tetragonal tin monoxide, 2D sheet, layer count 5
functional: PBE+D3(BJ)
ionisation energy: 4.16 eV
observed: SnO (P4/nmm): ionisation energy 4.65 eV (film, p-type, measured in air, photoelectron spectroscopy in air)

tetragonal ZrTiO$_{4}$ (zirconium titanate) (I$\bar{4}$m2), (100) facet, slab thickness = 5.8 Å
functional: PBEsol
ionisation energy: 6.69 eV

orthorhombic Ge$_{2}$SSe (Pmc2$_{1}$), 2D sheet, layer count 3
functional: r2SCAN
remark: doubtful
ionisation energy: 4.73 eV
observed: Ge2SSe (alloy, Pnma): ionisation energy 5.6 eV (XPS)

Ga2AlP2Sb (P3m1), (11-20) surface, 4.1 Å film
functional: HSE03
ionisation energy: 5.75 eV

orthorhombic Ge$_{2}$SeTe (Pmc2$_{1}$), 2D sheet, layer count 2
functional: r²SCAN+rVV10
remark: doubtful: the cells may differ in a second way, such as a distortion that only some of them made, so their differences needn't come from the stated change
ionisation energy: 4.27 eV

monoclinic Al$_{2}$ScInO$_{6}$ (001) surface (P2$_{1}$/c), slab thickness = 10.3 Å
functional: r2SCAN
ionisation energy: 7.01 eV

monoclinic ZrHf$_{2}$S$_{4}$Te$_{2}$ (C2/m), 2D sheet, 1 monolayer
functional: r2SCAN
ionisation energy: 5.85 eV

orthorhombic GeSc$_{2}$SeTe$_{3}$ (010) surface (Imm2), slab thickness = 8.8 Å
functional: PBE
ionisation energy: 4.63 eV

wolframite indium tantalate (001) surface (P2/c), slab thickness = 7.8 Å
functional: HSE06@PBE
ionisation energy: 7.84 eV

rhombohedral In$_{5}$P$_{3}$As$_{2}$ (11$\bar{2}$0) surface (R3m), slab thickness = 8.4 Å
functional: PBEsol
ionisation energy: 5.10 eV

AlGaAs2 (P3m1), (11-20) surface, 4.0 Å film
functional: HSE06@PBE
ionisation energy: 6.05 eV

α-zinc diphosphide (001) surface, slab thickness = 4.6 Å
functional: PBEsol
ionisation energy: 5.05 eV

keatite (SiO2) (P43212), (001) surface, 4.6 Å film
functional: PBE0@PBE
ionisation energy: 8.29 eV
observed: SiO2 (amorphous): ionisation energy 9.4 eV

GeSe (germanium selenide), 2D sheet
functional: PBE
ionisation energy: 4.11 eV

tetragonal Al$_{2}$GaInN$_{4}$ (100) surface (I$\bar{4}$), slab thickness = 11.3 Å
functional: LDA
ionisation energy: 4.97 eV

monoclinic Zn$_{6}$SeTe$_{5}$ (100) surface (C2), slab thickness = 19.1 Å
functional: r2SCAN
ionisation energy: 5.44 eV

rock salt lead telluride (001) surface (Fm$\bar{3}$m), slab thickness = 12.9 Å
functional: PBEsol
remark: doubtful: the k-points may have missed a band edge, or a crossing of bands
ionisation energy: 4.63 eV
observed: PbTe (Fm-3m): ionisation energy 5 eV (photoemission threshold)

wurtzite cadmium telluride (10$\bar{1}$0) surface, slab thickness = 7.9 Å
functional: PBEsol
ionisation energy: 5.28 eV
observed: CdTe (F-43m): ionisation energy 5.78 eV

wurtzite mercury telluride (10$\bar{1}$0) surface (P6$_{3}$mc), slab thickness = 4.0 Å
functional: revPBE
ionisation energy: 4.87 eV
observed: HgTe (F-43m): ionisation energy 5.5 eV (photoelectric threshold)

orthorhombic H$_{2}$CrO$_{2}$ (Cmc2$_{1}$), 2D sheet, 1 monolayer
functional: HSEsol
remark: not the ground state
ionisation energy: 3.77 eV

WMoSe4 (Pmmn), sheet, 4 layers
functional: BLYP
ionisation energy: 4.67 eV

Al5PAs4 (I-4m2), (100) surface, 8.0 Å film
functional: PBEsol
ionisation energy: 5.43 eV

trigonal Ag₂CeAs₂ (P3̄m1, #164), (112̄0) slab, 4.4 Å film
functional: PBE
ionisation energy: 4.15 eV

monoclinic SnGeTe$_{2}$ (010) surface (Cm), slab thickness = 8.6 Å
functional: r2SCAN
ionisation energy: 4.57 eV

monoclinic SnGeSiN$_{4}$ (100) surface (P2$_{1}$/m), slab thickness = 14.2 Å
functional: PBE+D3(BJ)
ionisation energy: 4.78 eV

hexagonal HgS (mercury sulfide) (P6$_{3}$mc), (10$\bar{1}$0) facet, slab thickness = 3.6 Å
functional: PBE
ionisation energy: 5.04 eV
observed: HgS (phase not stated): ionisation energy 5.9 eV (photoelectric threshold)

MgO (Fm-3m), (001) surface, 6.3 Å film
functional: r2SCAN
ionisation energy: 5.45 eV
observed: MgO (Fm-3m): ionisation energy 6.7 eV (MIES)

alpha-LiAlO2 (R-3m), (11-20) surface, 5.7 Å film
functional: PBE
ionisation energy: 6.00 eV

K2Te (Fm-3m), (111) surface, 4.8 Å film
functional: PBE
ionisation energy: 3.40 eV

2H-silicon (11$\bar{2}$0) surface, slab thickness 9.5 Å, H-passivated
functional: PBE
ionisation energy: 4.76 eV

orthorhombic CaI$_{2}$ (calcium iodide) (Pnnm), (001) facet, slab thickness = 9.1 Å
functional: PBEsol+D3(BJ)
ionisation energy: 6.07 eV

InAl2AsSb2 (P3m1), (11-20) surface, 8.7 Å film
functional: PBE
ionisation energy: 4.86 eV